* CsPbLaF₆ [P3]: r²SCAN density 6.38 g/cm3, decomposition energy (negative if stable) 21 meV per atom, atomisation energy per atom 4.90 eV atom⁻¹
* gamma-tellurium dioxide: HSE06 ΔEf -0.94 eV atom⁻¹ [experiment: TeO2 (P41212): formation enthalpy = -322.7 kJ/mol, or -1.115 eV per atom]
* ScSe2 [C2/m]: r²SCAN K0 44 GPa
* LaHS [P6₃/mmc], (112̄4) facet: r²SCAN specific surface energy 0.99 J m⁻²
* Cu₂MnTi₃Se₈ [R3̄m]: r²SCAN density 5.44 g/cm3, decomposition energy (negative if stable) 10 meV per atom, atomisation energy per atom 4.24 eV atom⁻¹, Fermi-level density of states 0.28 per eV per atom
* CaLaFeTaO₆ [Pc]: r2SCAN+U cell volume per atom 12.6 Å³/atom
* Sc₂SeS₂ [Fddd], temperature: 600, bands: hse06, carriers: electrons, doping: 19: strained cells' levels (r2SCAN, without spin-orbit coupling) electron DP constant 3.3 eV
* TiFe14Si [Cmmm]: r²SCAN K0 169 GPa
* Pd3Te4 [C2/m]: r²SCAN r2SCAN plasma frequency 4.08 eV, line resistivity at 8 nm linewidth and 300 K (square cross-section, r2SCAN) 45.8 uOhm cm, Ziman resistivity ρe-ph at T = 77 K (r²SCAN) 7.64 uOhm cm, Drude scattering time τ at room temperature 8.04 fs, temperature coefficient of resistivity (TCR) due to electron-phonon scattering at room temperature, calculated with r2SCAN 0.344 % per K, resistivity anisotropy ρ_max/ρ_min (r2SCAN) 1.48
* Magnéli phase V₅O₉: r²SCAN ΔEf -2.67 eV atom⁻¹ [experiment: formation enthalpy = -3380.4 kJ/mol (298 K)]
* Ti₆IrGa [Pm3̄]: a sum over the Fermi surface (r2SCAN on LDA's structure, without spin-orbit coupling) mean plasma frequency 3.14 eV, smallest unscreened plasma frequency for any polarisation direction 3.14 eV, maximum directional plasma frequency ωp,max 3.14 eV, ωp (E ∥ a) 3.14 eV, ωp (E ∥ b) 3.14 eV, ħω_p,c 3.14 eV
* wurtzite-derived Mg₂SbN₃, temperature: 300, mass of: Sb, mass: 50.9: Boltzmann equation in r2SCAN, with Sb's mass set to 50.9 relative coherence contribution to the lattice thermal conductivity at room temperature (BTE, r2SCAN, one element's mass changed) 0.49 %, four-phonon scattering fraction for heat-carrying modes at room temperature from the Boltzmann transport equation with r2SCAN and an altered atomic mass for one element 2.7 %, mean free path above which phonons carry half of the heat at room temperature (Boltzmann transport equation, r²SCAN, altered mass for one element) 155.1 nm, κph,a (300 K, r2SCAN BTE, modified mass for one atomic species) 49.41 W m⁻¹ K⁻¹, phonon thermal conductivity along the b axis at room temperature from r²SCAN Boltzmann transport calculations with the mass of one atomic species modified 52.97 W m⁻¹ K⁻¹, c-axis lattice thermal conductivity at room temperature from the Boltzmann transport equation in r2SCAN with the atomic mass of one element altered 64.06 W m⁻¹ K⁻¹